At the LDA level, InPt5Si (space group P4/mmm) shows a lattice constant a of 3.929 Å, a lattice constant c of 7.019 Å, a density of 17.14 g/cm³ and a mean distance to the nearest neighbour of 2.532 Å.
According to GGA-PBEsol, Si2CGe (space group Pm) (-0.75% biaxial strain in the (001) plane) has a lattice constant a of 6.165 Å, a lattice constant b of 3.377 Å, a lattice constant c of 8.472 Å, a density of 3.977 g/cm³, a mean distance to the nearest neighbour of 2.022 Å and a shortest distance from C to its first shell of neighbours of 1.889 Å.
According to GGA-PBE, InPdLi2 (space group F-43m) has a lattice constant a of 6.408 Å, a density of 5.935 g/cm³, a mean distance to the nearest neighbour of 2.775 Å, a shortest distance from Pd to its first shell of neighbours of 2.775 Å and a longest distance from Pd to its first shell of neighbours of 2.775 Å.
At the GGA-PBEsol level, MgCu4Sn-type Ni4GdMg shows a lattice constant a of 6.919 Å, a density of 8.347 g/cm³ and a mean distance to the nearest neighbour of 2.572 Å. Experimentally, it has a = 7.037 Å (powder X-ray diffraction).
At the GGA-PBE level, ZrTi2HfN4 (space group P3m1) (at a pressure of 4.5 GPa) shows a lattice constant a of 3.049 Å, a lattice constant c of 10.55 Å, a density of 8.239 g/cm³, a mean distance to the nearest neighbour of 2.188 Å and a mean distance from the Zr site to its 6 nearest neighbours of 2.249 Å.
According to r2SCAN+D3(BJ), Bi3Sb3Se4S2 (space group P3m1) (at a pressure of 4.5 GPa) has a lattice constant a of 4.027 Å, a lattice constant c of 21.80 Å, a density of 7.443 g/cm³, a mean distance to the nearest neighbour of 2.803 Å, a shortest distance from Se to its first shell of neighbours of 2.785 Å and a longest distance from Se to its first shell of neighbours of 3.020 Å.
According to rev-vdW-DF2, NbTaTe4 (space group P-6m2) (-2% (0001) biaxial strain) has a lattice constant a of 3.589 Å, a lattice constant c of 14.01 Å, a density of 8.332 g/cm³, a mean distance to the nearest neighbour of 2.792 Å, a shortest distance from Ta to its first shell of neighbours of 2.791 Å and a longest distance from Ta to its first shell of neighbours of 2.791 Å.
According to GGA-PBE, an ultrathin sheet of PtSnS3Se has a lattice constant a of 3.684 Å, a lattice constant b of 6.363 Å, a mean distance to the nearest neighbour of 2.455 Å, a height between the outermost atoms of 2.817 Å, a shortest distance from Se to its first shell of neighbours of 2.516 Å and a longest distance from Se to its first shell of neighbours of 2.708 Å.
According to GGA-PBE, NdLaO3 (space group P3m1) (+0.5% (0001) biaxial strain) has a lattice constant a of 3.892 Å, a lattice constant c of 6.121 Å, a density of 6.849 g/cm³, a mean distance to the nearest neighbour of 2.402 Å, a shortest distance from O to its first shell of neighbours of 2.316 Å and a longest distance from O to its first shell of neighbours of 2.757 Å.
At the LDA level, ZnNdSbO (space group P4/nmm) (+1.5% (001) biaxial strain) shows a lattice constant a of 4.112 Å, a lattice constant c of 9.166 Å, a density of 7.443 g/cm³, a mean distance to the nearest neighbour of 2.495 Å, a shortest distance from O to its first shell of neighbours of 2.309 Å and a longest distance from O to its first shell of neighbours of 2.309 Å. As measured, unstrained ZnNdSbO (ZrCuSiAs type, tetragonal, P4/nmm) has a = 4.159, c = 9.454 Å (300 K, X-ray diffraction).
According to r²SCAN, ZrTi2N3 (space group Immm) (-0.5% biaxial strain in the (001) plane) has a lattice constant a of 3.072 Å, a lattice constant b of 4.361 Å, a lattice constant c of 9.305 Å, a density of 6.100 g/cm³, a mean distance to the nearest neighbour of 2.129 Å and a shortest distance from Zr to its first shell of neighbours of 2.181 Å.
At the PBE+U level, Sb2TaVO8 (space group P-1) shows a lattice constant a of 5.327 Å, a lattice constant b of 7.474 Å and a lattice constant c of 8.973 Å.
According to GGA-PBEsol, Co4NbTa (space group P-6m2) (-2.4% (0001) biaxial strain) has a lattice constant a of 4.595 Å, a lattice constant c of 7.779 Å, a density of 11.90 g/cm³, a mean distance to the nearest neighbour of 2.437 Å, a shortest distance from Ta to its first shell of neighbours of 2.701 Å and a longest distance from Ta to its first shell of neighbours of 2.853 Å.
At the GGA-PBEsol level, PtNi3GeSi3 (space group Pm) (+2% biaxial strain in the (001) plane) shows a lattice constant a of 5.373 Å, a lattice constant b of 3.491 Å, a lattice constant c of 5.630 Å, a density of 8.302 g/cm³, a mean distance to the nearest neighbour of 2.331 Å and a shortest distance from Ni to its first shell of neighbours of 2.253 Å.
According to GGA-PBEsol, Ni2HfSi2 (space group I4/mmm) (+1% (001) biaxial strain) has a lattice constant a of 3.748 Å, a lattice constant c of 9.501 Å, a density of 8.761 g/cm³, a mean distance to the nearest neighbour of 2.371 Å, a shortest distance from Ni to its first shell of neighbours of 2.241 Å and a longest distance from Ni to its first shell of neighbours of 2.241 Å.
At the PBE+U level, 6H-NiRbF3 shows a lattice constant a of 5.924 Å and a lattice constant c of 14.49 Å. Experiment gives it a = 5.843, c = 14.309 Å (6H, powder, X-ray diffraction).
At the GGA-PBEsol level, KLiTa2O6 (space group R3) (+1.5% biaxial strain in the (0001) plane) shows a lattice constant a of 5.625 Å, a lattice constant c of 13.83 Å, a density of 6.623 g/cm³, a mean distance to the nearest neighbour of 2.023 Å, a shortest distance from O to its first shell of neighbours of 1.912 Å and a strain normal to the (0001) plane of -0.414 %.
At the PBE+U level, CoNa2CsF5 (space group P4/mbm) shows a lattice constant a of 6.993 Å and a lattice constant c of 6.059 Å.
According to r²SCAN, GaInPAs (space group R3m) has a lattice constant a of 4.092 Å, a lattice constant c of 20.06 Å, a density of 4.973 g/cm³ and a mean distance to the nearest neighbour of 2.433 Å.
At the GGA-PBE level, Ge9Si (space group R3m) (+3% biaxial strain in the (10-10) plane) shows a lattice constant a of 4.039 Å, a lattice constant c of 51.01 Å, a density of 4.616 g/cm³, a mean distance to the nearest neighbour of 2.490 Å, a shortest distance from Ge to its first shell of neighbours of 2.468 Å and a longest distance from Ge to its first shell of neighbours of 2.557 Å.
At the PBE+D3(BJ) level, AlB7P8 (space group P-6m2) shows a lattice constant a of 6.591 Å, a lattice constant c of 6.835 Å, a density of 2.264 g/cm³ and a mean distance to the nearest neighbour of 1.882 Å.
At the GGA-PBE level, NiAs-type MoN (space group P63/mmc) shows a lattice constant a of 2.862 Å, a lattice constant c of 5.685 Å, a density of 9.057 g/cm³, a mean distance to the nearest neighbour of 2.179 Å, a shortest distance from N to its first shell of neighbours of 2.179 Å and a longest distance from N to its first shell of neighbours of 2.179 Å. In experiments on MoN (hexagonal), the density is 9.2 g/cm³ (298 K).
At the GGA-PBEsol level, an ultrathin sheet of VHfS4 shows a lattice constant a of 3.401 Å, a lattice constant b of 5.905 Å, a mean distance to the nearest neighbour of 2.407 Å and a height between the outermost atoms of 2.970 Å.
According to GGA-PBEsol, Bi2RuFeO6 (space group R3) (+0.5% biaxial strain in the (0001) plane) has a lattice constant a of 5.646 Å, a lattice constant c of 13.17 Å, a density of 9.191 g/cm³, a mean distance to the nearest neighbour of 2.074 Å, a shortest distance from Fe to its first shell of neighbours of 1.979 Å and a longest distance from Fe to its first shell of neighbours of 2.104 Å.